Calculated properties

Q: What does HSE06 give for D019 WCo3 (+2.4% biaxial strain in the (0001) plane) (remark: doubtful)?
A: The mean atomic volume is 12.0 A^3/atom.
Experimentally, unstrained WCo3 (P63/mmc) has a volume of 11.69 Å³/atom (diffraction).

Task: estimate the PET-MAD-S 1.6 (machine-learned potential) result for Ag8Pb in I4/mmm (remark: without LO-TO splitting).
Answer: highest optical phonon frequency at Γ 140 cm-1

Task: estimate the r2SCAN result for Hg4SSeTe2 in I-4 (+2.4% biaxial strain in the (100) plane).
Answer: mean atomic volume 31.9 A^3/atom

Q: What does PET-OMat-S (machine-learned potential) give for TaIr7 in Fm-3m?
A: The G_VRH is 193.5 GPa, the Young's modulus (Voigt–Reuss–Hill average) is 482.5 GPa, the C11 is 513.1 GPa, the C12 is 219.5 GPa, the C44 is 232.9 GPa and the VRH Poisson's ratio is 0.247.

Q: What does r2SCAN give for Ba3Sr3Ir3Al2Ga in Cm (+1.6% uniaxial strain along [010])?
A: The mean atomic volume is 35.3 A^3/atom.

Task: estimate the PBEsol result for Ag7Al in Pmmm.
Answer: K0 118 GPa

Task: estimate the PBEsol result for ZnHfF6 in P-31c.
Answer: E_f -3.25 eV per atom

Q: What does PBEsol give for La3Mg4Y in P4/mmm?
A: The ρ is 4.319 g cm⁻³, the mean nearest-neighbour (NN) spacing is 3.334 Å, the a-axis lattice constant is 3.862 Å, the c is 15.54 Å and the average distance from the La site to its 14 nearest neighbors is 3.596 Å.

Task: estimate the PBEsol result for BaTeCl6 in C2.
Answer: E_f -1.38 eV per atom

Task: estimate the PBEsol+D3(BJ) result for GaBiSe2Te in P3m1.
Answer: computed energy band gap 0.00 eV

Task: estimate the r2SCAN result for BaMg2La in Fm-3m.
Answer: lowest Γ-point phonon frequency excluding acoustic modes (imaginary reported as negative) 89.06 cm-1

Q: What does HSE06 give for Mn2Pd4InBi in R-3m?
A: The magnetic moment is 1.18 μB per atom.